Simulation summary

Mg3Rh2Ir (Cmmm)
functional: PET-OMat-S (machine-learned potential)
isotropic shear modulus μ (Hill approximation): 59.44 GPa
Young's modulus E in the Hill approximation: 153.3 GPa
Poisson's ratio νH in the Hill approximation: 0.289
polycrystalline P-wave velocity: 4.835 km s⁻¹
shear sound speed (polycrystalline): 2.633 km s⁻¹
ΘD (elastic): 353.0 K

ordered AlAs0.2Sb0.8 (I-4)
functional: PET-OMat-S+D3(BJ) (machine-learned potential)
B0: 57 GPa

Al3As5BGa (R3m), +0.75% biaxial strain in the (0001) plane
functional: r²SCAN
mean atomic volume: 21 Å³/atom

tin diselenide (R-3m)
functional: r2SCAN+D3(BJ)
heat of formation: -0.4 eV atom⁻¹
measured: SnSe2 (P-3m1): formation enthalpy -121.34 kJ/mol

MgMoO4 (P21/c)
functional: HSE
mean atomic volume: 26 Å³/atom
measured: MgMoO4 (C2/m): volume 13.23 Å³/atom (293 K, diffraction)

NbRu3Ti2 (P4/mmm)
functional: HSE
DOS within ~0.2 eV of EF: 0.268 states/eV per atom
isotropic shear modulus μ (Hill approximation): 116.7 GPa
Young's modulus E in the Hill approximation: 302.9 GPa
single-crystal elastic constant C11: 440.6 GPa
single-crystal elastic constant C12: 136.6 GPa
single-crystal elastic constant C13: 167.5 GPa

Ag2PbTe4Zn (I-4)
functional: GAM
heat of formation: -0.1 eV atom⁻¹

Al2AuNi3Ti2 (P-4m2)
functional: GGA-PBEsol
heat of formation: -0.6 eV atom⁻¹

MoSe4Ta (P-6m2), on the lattice of MoVSe4
functional: HSE06+D3(BJ)
remark: without LO-TO splitting
highest Γ-point phonon frequency: 372 cm^-1

LaNi3Si (P4mm)
functional: HSE
DOS within ~0.2 eV of EF: 0.536 states/eV per atom

AuCuLu10 (I4/mmm), +1.2% uniaxial strain along [001]
functional: GGA-PBEsol
mean atomic volume: 25 Å³/atom

LiLaS2 (R-3m)
functional: SevenNet-l3i5 (machine-learned potential)
single-crystal elastic constant C44: 9.21 GPa
Poisson's ratio νH in the Hill approximation: 0.388
polycrystalline P-wave velocity: 3.779 km s⁻¹
shear sound speed (polycrystalline): 1.614 km s⁻¹
ΘD (elastic): 190.3 K

Al2Te2S (P1)
functional: GGA-PBEsol
conduction-band effective mass: 0.44 m_e

Ni2RhSc3 (P4/mmm)
functional: r2SCAN+rVV10
DOS within ~0.2 eV of EF: 0.549 states/eV per atom

PtTaTiW (F-43m)
functional: HSE
mean atomic volume: 16 Å³/atom

B2FeMn3 (Fmm2)
functional: PET-OMat-S (machine-learned potential)
isotropic shear modulus μ (Hill approximation): 132.8 GPa
Young's modulus E in the Hill approximation: 330.0 GPa
Poisson's ratio νH in the Hill approximation: 0.242
polycrystalline P-wave velocity: 7.159 km s⁻¹
shear sound speed (polycrystalline): 4.178 km s⁻¹
ΘD (elastic): 668.0 K

B2CNiRhY (I-4m2)
functional: r²SCAN
phonon-limited in-plane resistivity ρab at 300 K: 13.74 μΩ·cm
phonon-induced electrical resistivity in the c direction at 300 K: 13.62 μΩ·cm
electron-phonon coupling constant λ: 0.200
mean free path le of conduction electrons at 300 K: 17.18 nm

W5Ta4 (C2/m), on the lattice of W5Mo4
functional: BEEF-vdW
DOS within ~0.2 eV of EF: 0.534 states/eV per atom

Br4GaI2MgTl (C2)
functional: MS2
remark: doubtful: it includes the strain energy of another functional's geometry
heat of formation: -1.0 eV atom⁻¹

Ga2TeSSe (Cc)
functional: TASK
calculated VBM–CBM gap: 2.6 eV

Au2InSb (R-3m), +2.4% uniaxial strain along [1-100], other dimensions held
functional: PET-OMat-S (machine-learned potential)
remark: doubtful: it relaxed to a cell whose proportions differ from the given one's by over 8%
E_strain: 3.030 meV/atom
uniaxial stress (+ tensile, − compressive): 1.623 GPa

CGe4Sn3 (P3m1), +1% uniaxial strain along [0001]
functional: HSE03
remark: doubtful
DOS within ~0.2 eV of EF: 0.108 states/eV per atom

C3SiTaTi (Imm2)
functional: PBEsol+DMFT
calculated VBM–CBM gap: 0.0 eV

Sc2S3 (R-3)
functional: r²SCAN
calculated minimum direct band gap: 2.112 eV
measured: Sc2S3 (Fddd): band gap 2.53 eV (powder, diffuse reflection spectroscopy)